DFT results

We ran GGA-PBEsol on trigonal NbTiCN (P3m1) and found that its calculated density is 6.590 g/cm3, its average nearest-neighbor distance is 2.188 Å, its cell parameter a is 2.963 Å, its c is 5.527 Å and its average Ti-site bond length (6 nearest neighbors) is 2.181 Å. When rhombohedral Sr3Ga3SiGe2H3 (R3) is calculated with GGA-PBEsol, the calculated density is 4.871 g/cm3, the cell parameter a is 7.244 Å, the c is 14.59 Å, the mean nearest-neighbour (NN) distance of germanium for a coordination number of 3 is 2.493 Å and the mean nearest-neighbour (NN) distance of silicon for a coordination number of 3 is 2.446 Å. In experiments on TiGe (orthorhombic, Pmm2), the density is 5.86 g/cm³. When TiGe (P-3m1) is calculated with GGA-PBEsol, the calculated density is 5.924 g/cm3, the average nearest-neighbor distance is 2.747 Å, the cell parameter a is 2.991 Å, the c is 8.719 Å and the average Ge-site bond length (12 nearest neighbors) is 2.894 Å. When rhombohedral NaNSe3 (R-3c) is calculated with GGA-PBEsol, the calculated density is 3.524 g/cm3, the average nearest-neighbor distance is 2.075 Å, the cell parameter a is 5.722 Å, the c is 27.31 Å and the average first-shell bond length around the Se site is 1.846 Å. In experiments on LaRu2P2 (I4/mmm), a = 4.025, c = 10.662 Å (ThCr2Si2-type tetragonal, powder X-ray diffraction). When LaRu2P2 (I4/mmm) is calculated with GGA-PBEsol, the calculated density is 7.849 g/cm3, the average nearest-neighbor distance is 2.495 Å, the cell parameter a is 4.016 Å, the c is 10.57 Å and the average Ru-site bond length (4 nearest neighbors) is 2.317 Å. We ran GGA-PBEsol on CuIr (P-3m1) and found that its calculated density is 16.31 g/cm3, its average nearest-neighbor distance is 2.579 Å, its cell parameter a is 2.662 Å, its c is 8.481 Å and its average Cu-site bond length (12 nearest neighbors) is 2.621 Å. In experiments on BN (P63mc), the density is 3.48 g/cm³ (wurtzite, 300 K) and a = 2.55, c = 4.215 Å (wurtzite (B4), X-ray powder diffraction). When w-BN (P63mc) is calculated with GGA-PBEsol, the calculated density is 3.501 g/cm3, the average nearest-neighbor distance is 1.560 Å, the cell parameter a is 2.542 Å, the c is 4.205 Å and the average B-site bond length (4 nearest neighbors) is 1.564 Å. We ran GGA-PBEsol on TiNbC2 (P4/mmm) and found that its calculated density is 6.517 g/cm3, its average nearest-neighbor distance is 2.182 Å, its cell parameter a is 3.102 Å, its c is 4.363 Å and its average Ti-site bond length (6 nearest neighbors) is 2.190 Å. As measured, CdS (P63mc) has a density of 4.82 g/cm³ (hexagonal, 298 K) and a = 4.14, c = 6.71 Å (hexagonal). When wurtzite cadmium(II) sulfide is calculated with GGA-PBEsol, the calculated density is 4.832 g/cm3, the average nearest-neighbor distance is 2.525 Å, the cell parameter a is 4.130 Å, the c is 6.722 Å and the average Cd-site bond length (4 nearest neighbors) is 2.526 Å. We ran r²SCAN on HfRuTi2N4 (P4mm) and found that its calculated density is 8.769 g/cm3, its average nearest-neighbor distance is 2.081 Å, its cell parameter a is 3.086 Å, its c is 8.578 Å and its average Ru-site bond length (6 nearest neighbors) is 2.181 Å. As measured, TaAs (I41md) has a = 3.437, c = 11.646 Å (tetragonal NbAs-type, 300 K, powder XRD). When tetragonal tantalum arsenide (TaAs) (I4_1md) is calculated with GGA-PBEsol, the calculated density is 12.44 g/cm3, the average nearest-neighbor distance is 2.597 Å, the cell parameter a is 3.432 Å, the c is 11.60 Å and the average Ta-site bond length (6 nearest neighbors) is 2.603 Å. We ran GGA-PBEsol on cubic Na7LiSe4 (P-43m) and found that its calculated density is 2.686 g/cm3, its average nearest-neighbor distance is 2.868 Å, its cell parameter a is 6.688 Å, its mean nearest-neighbour (NN) distance of lithium for a coordination number of 4 is 2.812 Å and its mean nearest-neighbour (NN) distance of sodium for a coordination number of 4 is 2.909 Å. When trigonal HfV2N3 (P-3m1) is calculated with GGA-PBEsol, the calculated density is 9.445 g/cm3, the average nearest-neighbor distance is 2.095 Å, the cell parameter a is 3.014 Å, the c is 7.204 Å and the average V-site bond length (6 nearest neighbors) is 2.077 Å. We ran GGA-PBEsol on cubic AlB3As4 (P-43m) and found that its calculated density is 4.689 g/cm3, its average nearest-neighbor distance is 2.157 Å, its cell parameter a is 5.029 Å, its mean nearest-neighbour (NN) distance of aluminum for a coordination number of 4 is 2.323 Å and its mean nearest-neighbour (NN) distance of boron for a coordination number of 4 is 2.133 Å. When L10 TiGa is calculated with GGA-PBEsol, the calculated density is 6.462 g/cm3, the average nearest-neighbor distance is 2.774 Å, the cell parameter a is 2.777 Å, the c is 3.919 Å and the average Ga-site bond length (12 nearest neighbors) is 2.775 Å. We ran GGA-PBEsol on cubic Na4HI3 (Pm-3m) and found that its calculated density is 3.239 g/cm3, its average nearest-neighbor distance is 3.120 Å, its cell parameter a is 6.239 Å, its mean nearest-neighbour (NN) distance of iodine for a coordination number of 6 is 3.120 Å and its mean nearest-neighbour (NN) distance of hydrogen for a coordination number of 6 is 3.120 Å.